Calculated properties

According to HSE06, Ca substituting for Ga (site 2 of 2) in SrGa4O7 [C2/c] (1 in 8) has a calculated largest energy gap near the Fermi level of 2.443 eV, a calculated energy of the lowest unoccupied state relative to the highest occupied state of 1.772 eV, a net magnetic moment of the simulation cell (spin only) of 1 μ_B and a max. atomic spin moment m_s of 0.793 μ_B. At the LDA level, the (010) surface of Ta2Co3Cu3 [Cm] (7.2 Å film) shows a density of electronic states g(E) within roughly 0.2 eV on either side of the Fermi level of 1.013 states/eV per atom, an electron spin polarization in an energy window around E_F of -6.34 % and a max. atomic spin moment m_s of 0.758 μ_B. At the r²SCAN level, Zr3Ti3Sn2Pb [P-62m] shows a density of electronic states g(E) within roughly 0.4 eV on either side of the Fermi level of 0.680 states/eV per atom. According to HSE06, As substituting for Se in Cu2CdSnS2Se2 [C2] (1 in 8) has a substitutional energy of 1.58 eV. According to PBEsol, Cu-site Fe in CoCuSn4 [P4/mmm] (1/4 substitution) has a substitutional energy of 0.13 eV. At the r2SCAN+SOC level, SrAgAl5Ga [P4mm] shows a density of electronic states g(E) within roughly 0.4 eV on either side of the Fermi level of 0.242 states/eV per atom and a ΔH_mix relative to SrAgAl6 (P4/mmm) and SrAgGa6 (P4/mmm) of -45.44 meV/atom. At the PBEsol+D3(BJ) level, a 2D sheet of ordered In0.875Ga0.125Se0.625S0.375 [Pm] (1 ML) (remark: doubtful) shows a valence band maximum below the vacuum level of 5.88 eV. According to PBEsol, CsK2YbP2O8 [P-3m1] (remark: 4f levels left out) has a calculated largest energy gap near the Fermi level of 5.085 eV and a calculated energy of the lowest unoccupied state relative to the highest occupied state of 5.085 eV. According to vdW-DF2, In-site Sn (next to 3 Ag, 12 Cu and 1 In) in AgCu8In3 [P3m1] (1/9 substitution) (remark: doubtful: it includes the strain energy of another functional's geometry) has a substitutional energy of 0.25 eV. At the r²SCAN level, a neutral Ga monovacancy (10-fold site) in CuGa5 [I4/mcm] (Cu-rich limit, 24-atom supercell) shows a formation energy E_f of -0.07 eV. As measured, Cd0.25Zn0.75O (alloy, P63mc) has a band gap of 2.46 eV (film, near-band-edge luminescence). According to HSE06, ordered Cd0.25Zn0.75O [P21] has a calculated largest energy gap near the Fermi level of 2.000 eV and a calculated energy of the lowest unoccupied state relative to the highest occupied state of 2.000 eV. According to r²SCAN, Pt2Au19Cu14 [R-3] (widely separated impurity pair) has a shortest Pt···Pt pair distance d_min of 4.997 Å.